Simulation summary

[AM05] cubic perovskite SrCoO3, spins antiparallel between neighbouring (111) planes: net magnetic moment = 0.00 μB/atom; vs experiment: SrCoO3 (Pm-3m): net moment = 0.5 μB/atom (on a bulk sample)